DFT results

When S5TaV (I4mm) (external pressure of 2 GPa) is calculated with PET-OMAD-S (machine-learned potential), the volume per atom is 30 Å^3/atom.

When Si2GeC (Cm) (at 16 GPa) is calculated with DFT-PBE, the electronic DOS in a window of about ±0.2 eV centered on the Fermi energy is 0.176 states/eV per atom.

We ran DFT-PBEsol on MgCu6Zn (P4/mmm) (+1.6% biaxial strain in the (110) plane) and found that its volume per atom is 13 Å^3/atom.

We ran DFT-PBE on Co3Li2O8Ta (R-3m) and found that its E_form is -1.7 eV per atom.

When BaPbTi2O6 (P4/mmm) is calculated with DFT (LDA) (remark: doubtful: it includes the strain energy of another functional's geometry), the E_form is -3.0 eV per atom.

When rock-salt InN (Fm-3m) is calculated with AM05, the speed of sound (longitudinal, polycrystalline) is 6.029 km s⁻¹, the transverse sound velocity v_t of the polycrystalline aggregate is 3.497 km s⁻¹ and the Debye temperature (elastic) is 493.8 K. As measured, InN (wurtzite, P63mc) has a Debye temperature of 660 K (calorimetric, calorimetry).

When BiF3 (Pnma) is calculated with DFT-PBE, the volume per atom is 15 Å^3/atom. Experimentally, BiF3 (Fm-3m) has a volume of 12.10 Å³/atom (295 K, diffraction).

When InO6SbSr2 (P4/mmm) (in the Ba2InSbO6 lattice) is calculated with DFT-PBEsol, the bulk modulus is 113 GPa.

When Co2GeNi2Si (Pm) (+1.5% axial strain along [001] at fixed cross-section) is calculated with DFT-PBEsol, the average distance from each atom to its closest neighbor is 2.316 Å, the minimum first-shell coordination distance d_min of Co is 2.255 Å and the d_max from Co to its first coordination shell is 2.795 Å.

When tetragonal GeS2 (I-42d) is calculated with PBE+D3(BJ), the volume per atom is 23 Å^3/atom. In the lab, it shows a volume of 22.88 Å³/atom (diffraction).

We ran DFT-PBE on Cs2Sn2Br3I3 (Pmmm) (-0.75% biaxial strain in the (001) plane) and found that its volume per atom is 45 Å^3/atom.

We ran DFT-PBEsol on CdRbSb (P4/nmm) ((001)-plane biaxial strain: +1.2%) (remark: without LO-TO splitting) and found that its highest optical phonon frequency at Γ is 137 1/cm.

When Nb2HfO6 (P42/mnm) is calculated with DFT-r2SCAN (remark: doubtful), the reciprocal of the direction-averaged inverse hole effective mass is 1.382 m_e.

We ran MACE-MPA-0 (machine-learned potential) on ordered Ta0.5Nb0.5Al3 (C2/m) and found that its min. optical phonon freq. at Γ (imag. as negative) is 149.2 1/cm.

When Al2PSb (P3m1) (-3% uniaxial strain along [11-20]) is calculated with PBE+D4, the volume per atom is 24 Å^3/atom.

We ran DFT-HSE06 on O8SiTiZr2 (Cmmm) and found that its calculated electronic band gap is 3.3 eV.

When CHf3N3V (Amm2) (+1.5% shear, axes [010] and [001]) is calculated with PBE+rVV10L, the electronic DOS in a window of about ±0.2 eV centered on the Fermi energy is 0.363 states/eV per atom, the spin polarization P close to the Fermi level is 12.09 % and the maximum site-projected spin moment is 0.968 μ_B.

When MoS2Se2W (P-6m2) is calculated with HSE06@PBE, the calculated lowest direct band-gap energy E_dir is 1.248 eV. Measurements on MoS2Se2W (alloy, P63/mmc) find an optical gap of 1.74 eV (nanostructure, UV-Vis absorbance).

We ran DFT (LDA) on GaS (Fm-3m) (remark: doubtful: it includes the strain energy of another functional's geometry) and found that its ΔE (vs. P63/mmc phase) is 193.5 meV/atom.

We ran DFT-HSE06 on Au2ZnSnSe4 (Ama2) and found that its calculated electronic band gap is 0.0 eV.

When CCa2LaP (P4mm) ((001)-plane biaxial strain: +1.5%) is calculated with DFT-r2SCAN, the electronic DOS in a window of about ±0.2 eV centered on the Fermi energy is 0.057 states/eV per atom, the ΔE vs. the undeformed cell is 2.901 meV/atom and the average in-plane normal stress (+ tensile, − compressive) is 1.197 GPa.

When KO6ScSn2 (Amm2) is calculated with DFT (LDA), the E_form is -2.2 eV per atom.

We ran SevenNet-l3i5 (machine-learned potential) on Al2GeNi9 (P-3m1) and found that its E_form is -0.4 eV per atom.

We ran vdW-DF-cx on PbTiO2Se (P4/mmm) and found that its min. optical phonon freq. at Γ (imag. as negative) is -379.6 1/cm.

When Se4SnZr (Cmmm) (external pressure of 1.5 GPa) is calculated with rev-vdW-DF2, the volume per atom is 27 Å^3/atom.

We ran DFT-PBE on Co7Fe2Pd (P3m1) and found that its volume per atom is 12 Å^3/atom.

When a two-dimensional crystal of Cl6GeZn (in the ZnGeBr6 lattice) is calculated with PBE0@PBE, the calculated lowest direct band-gap energy E_dir is 4.448 eV.

When Al3CuEr2 (R-3m) is calculated with DFT (LDA), the length of lattice vector a is 5.421 Å, the lattice constant c is 12.68 Å, the density is 7.396 g/cm³, the average distance from each atom to its closest neighbor is 2.786 Å, the minimum first-shell coordination distance d_min of Cu is 2.629 Å and the d_max from Cu to its first coordination shell is 2.629 Å.

We ran PBEsol+D3(BJ) on Ga2InP3 (Imm2) and found that its E_form is -0.3 eV per atom.

When AsAuNa (P6_3/mmc) is calculated with PET-MAD-S 1.6 (machine-learned potential), the polycrystalline shear modulus in the Voigt-Reuss-Hill approximation is 13.33 GPa, the Hill-averaged Young's modulus is 36.26 GPa, the elastic tensor component C11 is 116.8 GPa, the elastic tensor component C12 is 89.03 GPa, the elastic tensor component C13 is 14.14 GPa and the elastic tensor component C33 is 34.13 GPa.

When β-N4Si3 ([11-20] axis strained uniaxially by +4.5%) is calculated with DFT-PBE, the lattice constant c is 2.913 Å, the density is 3.069 g/cm³, the average distance from each atom to its closest neighbor is 1.750 Å, the minimum first-shell coordination distance d_min of Si is 1.742 Å, the d_max from Si to its first coordination shell is 1.777 Å and the mean strain normal to the load axis is -1.153 %. In experiments on unstrained N4Si3 (β (hP14), P63/m), a = 7.608, c = 2.911 Å. In experiments on unstrained N4Si3 (β, P63/m), the density is 3200 kg/m³.

When GaAlP2 (P3m1) (+3% uniaxial strain along [0001], other dimensions held) is calculated with DFT (LDA), the ΔE vs. the undeformed cell is 9.935 meV/atom and the uniaxial stress σ (positive in tension) is 5.327 GPa.